Computed values

In experiments on unstrained CuGaO2 (Pna21), the band gap is 1.47 eV (powder, diffuse reflectance absorption edge). According to CAM-B3LYP, copper gallium oxide (CuGaO<sub>2</sub>) [Pna2<sub>1</sub>, orthorhombic] (uniaxially strained by -2.4% along [001], zero transverse strain) has a calculated direct band gap of 4.471 eV and a median of the energy distribution of optical transitions of 11.83 eV.
At the LDA level, Bi2Sb4SeTe8 [P3m1] (+6.75% shear strain between [1-100] and [11-20]) (remark: doubtful: the gap is so narrow that the bands may be crossed or inverted) shows a calculated direct band gap of 0.138 eV.
According to M06-SX, MgHg<sub>3</sub>SeTe<sub>3</sub> [P3m1, trigonal] has a calculated direct band gap of 0.313 eV and a m<sub>h</sub>* (harmonic average over directions) of 0.110 m₀.
As measured, unstrained Cu2GeSe3 (Imm2) has a band gap of 0.78 eV. According to N12-SX, Cu<sub>2</sub>GeSe<sub>3</sub> [Cmc2<sub>1</sub>, orthorhombic] (ε<sub>biax</sub> = -1.5% in the (010) plane) has a calculated direct band gap of 0.952 eV.
At the vdW-DF-cx level, rubidium copper bismuth phosphide (Rb<sub>5</sub>CuBiP) [R3m, rhombohedral] shows a calculated direct band gap of 0.548 eV.
At the DD-RSH-CAM level, lithium zinc oxide (Li<sub>10</sub>Zn<sub>4</sub>O<sub>9</sub>) [P4<sub>2</sub>/nmc, tetragonal] (ε<sub>biax</sub> = +0.5% in the (001) plane) shows a calculated direct band gap of 6.129 eV.
According to DD-r²SCANH, NaCaScF6 [P3] (on the lattice of NaCaYF6) has a calculated direct band gap of 11.72 eV.
According to MS0, magnesium scandium zirconium oxide (MgSc<sub>2</sub>ZrO<sub>6</sub>) [R3, rhombohedral] has a calculated direct band gap of 5.016 eV.